r2SCAN run on Ru3Pd3Al5Ge (Cmm2) finished: atomic volume = 13.7 Å3/atom
MACE-MPA-0 (machine-learned potential) run on Na2IrBr5 (sodium iridium bromide) (P4/mmm, #123) finished: atomic volume = 32.4 Å3/atom
PBEsol run on Na2TlAsO4 (I-42m) finished: atomic volume = 15.5 Å3/atom
MS2 run on PtAuPb2 (P-3m1) finished: atomic volume = 23.0 Å3/atom
PET-MAD-S 1.6 (machine-learned potential) run on Al3Se2Te2 (C2/m, #12), under biaxial strain of +0.75% in the (100) plane finished: atomic volume = 23.8 Å3/atom
rev-vdW-DF2 run on ZnCd2Sn3O6 (P4mm) finished: atomic volume = 17.2 Å3/atom
HSE06+D3 run on ordered HfSe1.25S0.75 (Pm, #6), Pm ordering, 54% unlike pairs finished: atomic volume = 24.9 Å3/atom
HISS run on intermetallic Nb6MnTl (Pm-3, #200) finished: atomic volume = 17.2 Å3/atom
PET-OMat-S (machine-learned potential) run on CsRbPdSe2 (cesium rubidium palladium selenide) (C2/m, #12), C2/m ordering, 36% unlike pairs finished: atomic volume = 32.0 Å3/atom
r2SCAN run on AgAu2CuIn4Te8 (Amm2, #38), under biaxial strain of +1% in the (001) plane finished: atomic volume = 32.9 Å3/atom
SevenNet-l3i5+D3(BJ) (machine-learned potential) run on C2F6Hg2O6Se2 (P-1), at 1.5 GPa finished: atomic volume = 14.5 Å3/atom
r2SCAN run on ordered Ta0.5Nb0.5C (P-6m2, #187), at a pressure of 5 GPa finished: atomic volume = 11.0 Å3/atom
PBEsol+D3(BJ) run on kesterite Cu2CdSnSe4 (I-4) finished: atomic volume = 23.9 Å3/atom; vs lab value: Cu2CdSnSe4 (I-42m): volume 24.26 Å³/atom (diffraction)
r2SCAN run on ordered Ti0.5Zr0.5N (C2/m, #12), ε_[010] = -0.8%, uniaxial finished: atomic volume = 10.8 Å3/atom
PET-OMat-S (machine-learned potential) run on intermetallic Co4Pd (I4/mmm, #139), under biaxial strain of -1.5% in the (100) plane finished: atomic volume = 11.6 Å3/atom
r2SCAN run on MgGaSiN3 (Cc), +1% biaxial strain in the (001) plane finished: atomic volume = 11.0 Å3/atom